Calculated properties

zinc-blende GaP in F4̄3m, No. 216, (110) face, 5.8 Å thick layer | PBE0@PBE | computed smallest direct gap 2.224 eV [experimental value: bulk GaP (F-43m): smallest direct gap 2.74 eV (gap at the Γ point)]
β-NaFeO2-type MgSiN₂, (100) face, 13.2 Å thick layer | HSE06@PBE | computed smallest direct gap 3.655 eV [experimental value: MgSiN2 (Pna21): smallest direct gap 6.35 eV (film, optical transmittance)]